Computed values

Task: estimate the LDA result for ScCuS2 in P3m1 (at 3 GPa).
Answer: calculated minimum direct energy gap 1.449 eV
Experiment gives ScCuS2 (P3m1) at ambient pressure a smallest direct gap of 2.3 eV (optical absorption).

Q: What does r2SCAN give for ScMn2 in P63/mmc?
A: The DOS near E_F (about ±0.4 eV) is 1.000 states/eV per atom.

Task: estimate the r2SCAN result for In2AsN in P-4m2 (-3% biaxial strain in the (001) plane).
Answer: lattice strain perpendicular to the (001) planes 3.944 %

Task: estimate the r2SCAN result for SiO2 in Cc.
Answer: electron effective mass m* 0.56 m_e
In the lab, SiO2 (amorphous) shows an electron mass of 0.5 m_e (film, tunnelling effective mass, thermally grown thin oxide, Fowler-Nordheim tunnelling).

Task: estimate the PBE result for MnFe2Ni3 in P2/m (+3% biaxial strain in the (001) plane).
Answer: DOS near E_F (about ±0.2 eV) 0.707 states/eV per atom, degree of spin polarisation around E_F -41.83 %, largest atomic spin magnetic moment 3.355 Bohr magnetons, strain energy per atom 20.75 meV/atom and mean in-plane stress σ_∥ (positive = tensile) 8.793 GPa

Task: estimate the HSE06 result for an atomically thin sheet of BN.
Answer: calculated energy band gap 5.63 eV

Q: What does PBEsol give for Cd5ZnS5Se in P2 (+3% uniaxial strain along [001], other dimensions held)?
A: The hole effective mass (harmonic mean over directions) is 0.276 m_e, the strain energy per atom is 4.862 meV/atom and the uniaxial stress (tension positive) is 2.399 GPa.

Q: What does PBE give for TiOHCl in Pmm2 (+0.8% biaxial strain in the (001) plane)?
A: The calculated energy band gap is 0.00 eV.

Task: estimate the PBE result for RuBiFe2O6 in R3 (at 3 GPa).
Answer: cell length a 5.325 Å, c-axis lattice parameter 14.16 Å, crystallographic density D_x 7.417 g/cm³ and mean nearest-neighbour (NN) spacing 1.990 Å

Task: estimate the PBE result for ZrSiO4 in I-4m2 (on the lattice of ZrTiO4).
Answer: mean nearest-neighbour (NN) spacing 1.912 Å and mean bond length between the Si site and its 6 nearest neighbours 1.926 Å

Q: What does PBE give for ScNi6Si6 in P6/mmm?
A: The largest atomic spin magnetic moment is 0.000 Bohr magnetons.

Q: What does WC give for ordered SrZr0.5Ti0.5O3 in Pmm2 (remark: doubtful: it includes the strain energy of another functional's geometry)?
A: The ΔH_f is -3.40 eV atom⁻¹.